Calculated properties

## Sc₂Ge₂Te₅ (space group P3̄m1)
rev-vdW-DF2 results
energy of formation: -0.69 eV/atom

## HfSi7C8 (space group P3m1)
GFN1-xTB (tight binding) results
hole mass (harmonic mean over directions): 1.653 m_e

## SnOS (space group P4̄m2)
GW (G0W0@PBEsol) results
calculated smallest direct gap: 1.393 eV

## ZrTi3Si3Ge (space group Pm), +1.5% biaxial strain in the (010) plane
GGA-PBEsol results
volume: 15.8 Å³/atom

## wurtzite InSb (space group P63mc)
GGA-PBE results
volume: 36.5 Å³/atom
lab value: InSb (F-43m): volume = 33.85 Å³/atom (diffraction)

## Cs₄MnAs₂Cl₁₂ (space group R3̄m)
PET-OMat-S+D3(BJ) (machine-learned potential) results
shear modulus (Hill average): 10.13 GPa
Young's modulus (Hill average): 25.27 GPa
elastic constant C11: 30.49 GPa
elastic constant C12: 9.82 GPa
elastic constant C13: 8.97 GPa
elastic constant C33: 33.32 GPa

## α-MnSO₄
LDA results
hole mass (harmonic mean over directions): 1.234 m_e
largest spin moment on one atom: 4.829 μB
lab value: ordered moment = 4.8 μB (orthorhombic, for Mn, 4.2 K)

## TiTa8AlC6 (space group P-6m2), -2% uniaxial strain along [11-20]
GGA-PBE results
lattice constant c: 24.80 Å
density: 12.77 g/cm³
longest distance from Ti to its first shell of neighbours: 3.128 Å
mean transverse strain: 0.530 %

## molybdenum rhenium telluride MoReTe₄ (space group P6̄m2), under 2 GPa
rev-vdW-DF2 results
density of states within about 0.2 eV of the Fermi level: 0.668 states/eV per atom

## ScAlN2 (space group P4/mmm), +2.4% biaxial strain in the (100) plane
GLLB-SC results
calculated smallest direct gap: 2.162 eV

## RbCu4Te3 (space group P4/mmm), +4.5% biaxial strain in the (001) plane, other dimensions held
r²SCAN results
density of states within about 0.2 eV of the Fermi level: 0.396 states/eV per atom
energy relative to the unstrained cell: 18.42 meV/atom
mean in-plane stress, positive in tension: 2.487 GPa

## GaAlPSb (space group Pmm2)
LDA results
bulk modulus: 71 GPa

## InGaAlAs3 (space group P3m1)
PBE0 results
calculated band gap: 1.31 eV

## molybdenum rhenium sulfide MoReS₄ (space group P6̄m2), in the MoReSe₄ lattice
r²SCAN+rVV10 results
density of states within about 0.2 eV of the Fermi level: 0.434 states/eV per atom

## lead chloride PbCl₂ (space group P4₂/mnm)
WC results
volume: 32.7 Å³/atom
lab value: PbCl2 (Pnma): volume = 25.91 Å³/atom (diffraction)

## Li₁₆Sb₂N₈O (space group R3̄)
SevenNet-0 (machine-learned potential) results
bulk modulus: 73 GPa